[r²SCAN+rVV10] CsHf8Nb8Si16Sb9Te7 (Cm, no. 8): theoretical band gap = 0.0 eV
[HSE06] SnV16S24 (P-1, no. 2): theoretical band gap = 0.5 eV
[r2SCAN] Hg2Sc4N3 (P-3m1, no. 164): theoretical band gap = 0.0 eV
[HSE06] CdAl2SiP4 (Pc, no. 7): theoretical band gap = 2.1 eV
[GW (G0W0 from r²SCAN)] SmTiO2N (Pmc21), start: r²SCAN (remark: 4f levels left out): theoretical band gap = 2.9 eV
[HSE06] Mg2GeSiN4 (Pc, no. 7): theoretical band gap = 4.9 eV
[HSE06] AgCuZnSiTe4 (Pc, no. 7): theoretical band gap = 1.1 eV
[r²SCANh] Ba2CaPoO6 (Fm-3m, no. 225), spin polarization neglected: theoretical band gap = 3.3 eV
[r²SCANh] Sr7PdSn8O24 (P4mm, no. 99): theoretical band gap = 2.8 eV
[HSE06] Ga2SeS (P321, no. 150): theoretical band gap = 2.3 eV
[HSE06 with spin-orbit coupling] Na2Pb2TeSe2 (R3m, no. 160): theoretical band gap = 1.0 eV
[HSE06] FeVO4 (Cmcm): theoretical band gap = 3.4 eV [experiment: FeVO4 (P-1): optical gap = 2.1 eV]
[PBE0] PbSb2O6-type CaSb2O6: theoretical band gap = 5.6 eV [experiment: band gap = 3.6 eV (layered structure)]
[HSE06] Na2HfNbSi2O8(PO4) (Cc, no. 9): theoretical band gap = 4.6 eV
[r2SCAN] MgPdSi (Pnma, no. 62): theoretical band gap = 0.0 eV
[r2SCAN] Co10GaB3 (Fm-3m): theoretical band gap = 0.0 eV
[HSE06] LiMn11Ge11O32(SO4) (P1, no. 1): theoretical band gap = 2.0 eV
[HSE06] PbGa2O4 (Ama2): theoretical band gap = 4.5 eV
[HSE06] PbIn15O24 (P1, no. 1), spin polarization neglected: theoretical band gap = 1.1 eV
[r²SCAN+rVV10] Th3HfO8 (Pm-3m, no. 221): theoretical band gap = 3.7 eV
[HSE06] olivine-type NaLuSiO4: theoretical band gap = 6.1 eV
[DD-r²SCANH with spin-orbit coupling] SrCaO2 (R-3m, no. 166): theoretical band gap = 6.3 eV
[HSE06] KZnH3 (C2/c, no. 15): theoretical band gap = 5.4 eV
[HSE06] AgSbS2 (Pnma, no. 62): theoretical band gap = 1.2 eV [experiment: AgSbS2 (phase not stated): band gap = 1.72 eV]
[r2SCAN] Li2MgSiS4 (Pmn21): theoretical band gap = 3.8 eV
[r2SCAN] TaPt (P4/mmm, no. 123): theoretical band gap = 0.0 eV [experiment: TaPt (phase not stated): band gap = 0 eV (a metal, no gap)]
[r²SCAN+rVV10] V3Ru8Al3Sn2 (Pm-3m, no. 221): theoretical band gap = 0.0 eV
[HSE06] Na2Ge2Se5 (Cmcm, no. 63): theoretical band gap = 2.6 eV
[HSE06] chalcopyrite MgSnP2: theoretical band gap = 2.1 eV
[HSE06] Li3Ba5Ag2Te5F5 (P2/c, no. 13): theoretical band gap = 3.2 eV
[DD-r²SCANH with spin-orbit coupling] tetragonal SrTiO3 (I4/mcm, no. 140): theoretical band gap = 3.8 eV [experiment: band gap = 3.26 eV (perovskite, single crystal, 3 K, optical absorption)]
[DD-RSH-CAM with spin-orbit coupling] HgZnTe2 (I-42d): theoretical band gap = 1.0 eV